Computed values

compound & symmetry & system & experiment & method & remark & result \\
\hline
CaLaCuTe$_{3}$ & Cmcm & - & - & TM & - & calculated widest gap near the Fermi level 0.774 eV; calculated gap between filled and empty levels 0.774 eV \\
BaRuSbO$_{6}$ & P312 & Ba$_{\mathrm{i}}^{0}$ center, 27 atoms/cell & - & HSE06 & doubtful & calculated widest gap near the Fermi level 1.436 eV \\
Ti2GeO6 & C2/c & Ga substituting for Ge, 1 in 4 & - & HSEsol & - & calculated widest gap near the Fermi level 3.789 eV; calculated gap between filled and empty levels 1.712 eV; net spin moment of the cell 1 μB; largest spin moment on one atom 0.442 μB \\
BaZrAs$_{2}$O$_{8}$ & P$\bar{3}$ & Si$_{\mathrm{As}}$ center, substituted fraction x = 1/6 & - & HSE06 & - & calculated widest gap near the Fermi level 4.853 eV; calculated gap between filled and empty levels 1.248 eV; net spin moment of the cell 1 μB; largest spin moment on one atom 0.628 μB \\
Si & P2$_{1}$/m & Va$_{\mathrm{Si}}^{0}$ center (site 1 of 9), 36 atoms/cell & undoped Si (Fd-3m): band gap 1.17 eV (indirect) & HSE06 & doubtful: the cell, or its vacuum, may be too small for this result & calculated widest gap near the Fermi level 1.301 eV; calculated gap between filled and empty levels 1.301 eV \\
delafossite LaCuO$_{2}$ & - & - & - & HISS & - & calculated widest gap near the Fermi level 4.384 eV; calculated gap between filled and empty levels 4.384 eV \\
IrAlF$_{6}$ & R$\bar{3}$ & Va$_{\mathrm{Ir}}^{0}$ center, 32 atoms/cell & - & HSE06 & - & calculated widest gap near the Fermi level 2.361 eV; calculated gap between filled and empty levels 2.361 eV; net spin moment of the cell 3 μB; largest spin moment on one atom 0.594 μB \\
BiInS3 & Pnma & As substituting for Bi, 1 in 8 & BiInS3 (Pnma): band gap 1.3 eV (film, 500 nm, optical absorption) & Hartree-Fock & - & calculated widest gap near the Fermi level 7.597 eV; calculated gap between filled and empty levels 7.597 eV \\
KLaGeS$_{4}$ & P2$_{1}$ & S$_{\mathrm{i}}^{0}$ center, 28 atoms/cell & undoped KLaGeS4 (monoclinic, P21): band gap 3.4 eV & HSE06 & - & calculated widest gap near the Fermi level 3.452 eV; calculated gap between filled and empty levels 3.452 eV \\
Ga$_{2}$Al$_{2}$P$_{3}$Sb & P3m1 & - & - & HSE06 & - & calculated widest gap near the Fermi level 0.579 eV; calculated gap between filled and empty levels 0.579 eV \\
Ba$_{4}$CoO$_{8}$Ta & Cmmm, orthorhombic & - & - & PBE0 & doubtful & calculated widest gap near the Fermi level 3.570 eV \\
Ga$_{6}$AlAs$_{5}$Sb$_{2}$ & I$\bar{4}$m2 & - & - & HSE06 & - & calculated widest gap near the Fermi level 1.079 eV; calculated gap between filled and empty levels 1.079 eV \\
Tl$_{5}$F$_{3}$Br$_{2}$ & C2/m & S$_{\mathrm{Br}}$ center, x_S = 25% & - & DD-RSH-CAM & - & calculated widest gap near the Fermi level 1.543 eV; calculated gap between filled and empty levels 1.219 eV \\
Li6CuB4O10 & P1 & neutral O vacancy (site 4 of 10), 42-atom cell & - & PBEsol & - & calculated widest gap near the Fermi level 1.613 eV; calculated gap between filled and empty levels 0.607 eV \\
Cu2TeSe3 & Cc & - & - & DD-RSH-CAM+SOC & - & calculated widest gap near the Fermi level 1.008 eV; calculated gap between filled and empty levels 1.008 eV \\
LiAgAl$_{2}$S$_{4}$ & I$\bar{4}$ & Sb$_{\mathrm{S}}$ center, substituted fraction x = 1/16 & - & HSEsol & - & calculated widest gap near the Fermi level 1.361 eV; calculated gap between filled and empty levels 0.880 eV; net spin moment of the cell 1 μB; largest spin moment on one atom 0.298 μB \\